{"compound": "KPbO₂F", "space_group": "P4/mbm", "method": "HSE06 hybrid DFT", "calculated minimum direct energy gap [eV]": 0.62}
{"compound": "double perovskite Sr₂CrOsO₆", "space_group": "R3̄", "method": "r2SCAN meta-GGA", "calculated minimum direct energy gap [eV]": 1.45}
{"compound": "lithium beryllium chloride LiBeCl₃", "space_group": "C222", "method": "r2SCAN0", "calculated minimum direct energy gap [eV]": 8.54, "ρ_calc [g/cc]": 1.95, "ΔE vs. competing phases [meV atom⁻¹]": 23}
{"compound": "ThNH", "space_group": "P6₃/mmc", "method": "HSEsol", "calculated minimum direct energy gap [eV]": 2.75, "ρ_calc [g/cc]": 11.30, "ΔE vs. competing phases [meV atom⁻¹]": 156}
{"compound": "CsBF₄ (cesium tetrafluoroborate)", "space_group": "F4̄3m", "method": "r2SCAN0", "calculated minimum direct energy gap [eV]": 10.82, "ρ_calc [g/cc]": 3.27, "ΔE vs. competing phases [meV atom⁻¹]": 17, "measured": "CsBF4 (barite type, Pnma): density 3.305 g/cm³"}
{"compound": "Gd₂O₂Se (gadolinium oxyselenide)", "space_group": "P3̄m1", "method": "r2SCAN meta-GGA", "calculated minimum direct energy gap [eV]": 2.57, "measured": "band gap 3.6 eV (powder)"}
{"compound": "Tl₃SF", "space_group": "Pnma", "method": "HSE06 hybrid DFT", "calculated minimum direct energy gap [eV]": 1.31}
{"compound": "sodium lithium scandium oxide NaLiSc₂O₄", "space_group": "Pmma", "method": "HSE06 hybrid DFT", "calculated minimum direct energy gap [eV]": 5.52}
{"compound": "rock-salt InN", "space_group": "Fm-3m", "method": "r2SCAN meta-GGA", "calculated minimum direct energy gap [eV]": 1.26, "measured": "InN (P63mc): band gap 0.7 eV (photoluminescence)"}
{"compound": "calcium lead selenide CaPb₄Se₅", "space_group": "I4/m", "method": "HSE06 hybrid DFT", "calculated minimum direct energy gap [eV]": 1.50}
{"compound": "cubic strontium fluoride", "space_group": "Fm3̄m", "method": "HSE06 hybrid DFT", "calculated minimum direct energy gap [eV]": 9.06, "ρ_calc [g/cc]": 4.25, "ΔE vs. competing phases [meV atom⁻¹]": -933, "measured": "density 4.24 g/cm³ (293 K)"}
{"compound": "strontium lutetium silver telluride SrLuAgTe₃", "space_group": "Cmcm", "method": "HSE06 hybrid DFT", "calculated minimum direct energy gap [eV]": 1.71}
{"compound": "AuCl", "space_group": "P42/ncm", "method": "r2SCAN+D4", "calculated minimum direct energy gap [eV]": 2.18}
{"compound": "wurtzite BeO", "space_group": "P63mc", "method": "HSE06 hybrid DFT", "calculated minimum direct energy gap [eV]": 9.58, "measured": "band gap 10.6 eV (wurtzite)"}
{"compound": "Ca₂MnSbO₆", "space_group": "P2₁/m", "method": "r2SCAN+U", "calculated minimum direct energy gap [eV]": 1.17}
{"compound": "Cs₂NaCmBr₆", "space_group": "Fm3̄m", "method": "r2SCAN+rVV10", "calculated minimum direct energy gap [eV]": 3.85}
{"compound": "Li2HfF6", "space_group": "P-31m", "method": "HSE06 hybrid DFT", "calculated minimum direct energy gap [eV]": 10.03}
{"compound": "barium silver telluride BaAg₂Te₂", "space_group": "I4/mmm", "method": "HSEsol", "calculated minimum direct energy gap [eV]": 1.28, "ρ_calc [g/cc]": 7.16}
{"compound": "KNaAg₂(CO₃)₂", "space_group": "Cm", "method": "r2SCAN meta-GGA", "calculated minimum direct energy gap [eV]": 1.91}
{"compound": "β-tellurium trioxide", "method": "HSE06 hybrid DFT", "calculated minimum direct energy gap [eV]": 3.04}
{"compound": "sanguite (KCuCl3)", "space_group": "P21/c", "method": "HSE06 hybrid DFT", "calculated minimum direct energy gap [eV]": 2.96}
{"compound": "GaN (gallium nitride)", "method": "HSE06 hybrid DFT", "calculated minimum direct energy gap [eV]": 3.20, "measured": "band gap 3.42 eV (wurtzite)"}
{"compound": "LaSbOSe2", "space_group": "P21/c", "method": "r2SCAN meta-GGA", "calculated minimum direct energy gap [eV]": 0.92, "measured": "LaSbOSe2 (P4/nmm): band gap 1.0 eV (powder, diffuse reflectance)"}
{"compound": "CaLaO₂(NO₂)", "space_group": "Cm", "method": "HSE06 hybrid DFT", "calculated minimum direct energy gap [eV]": 3.64, "ρ_calc [g/cc]": 3.97, "ΔE vs. competing phases [meV atom⁻¹]": 85}
{"compound": "BaMg3S4", "space_group": "I-42m", "method": "r2SCANh", "calculated minimum direct energy gap [eV]": 3.45, "ρ_calc [g/cc]": 2.93, "ΔE vs. competing phases [meV atom⁻¹]": 125}
{"compound": "francium rubidium gallium fluoride FrRbGaF₅", "space_group": "Pmmm", "method": "r2SCAN meta-GGA", "calculated minimum direct energy gap [eV]": 6.44}
{"compound": "scandium cobalt hydride ScCoH₃", "space_group": "Cmcm", "method": "r2SCAN meta-GGA", "calculated minimum direct energy gap [eV]": 0.53}
{"compound": "VClF", "space_group": "I4₁md", "method": "r2SCAN+U", "calculated minimum direct energy gap [eV]": 3.22}
{"compound": "Cs-Li-La-Bi compound Cs₂LiLaBi₂", "space_group": "P4̄m2", "method": "HSE06 hybrid DFT", "calculated minimum direct energy gap [eV]": 1.60}
{"compound": "Na₂Be₂AsP", "space_group": "P6̄m2", "method": "HSEsol", "calculated minimum direct energy gap [eV]": 2.13, "ρ_calc [g/cc]": 2.67, "ΔE vs. competing phases [meV atom⁻¹]": 8}
{"compound": "Ge₂Sb₂Te₅ (GST)", "space_group": "P3m1", "method": "HSE06 hybrid DFT", "calculated minimum direct energy gap [eV]": 0.36, "measured": "Ge2Sb2Te5 (alloy, P-3m1): optical gap 0.5 eV (optical absorption edge)"}
{"compound": "half-Heusler ZrRhBi", "method": "HSE06 hybrid DFT", "calculated minimum direct energy gap [eV]": 1.73}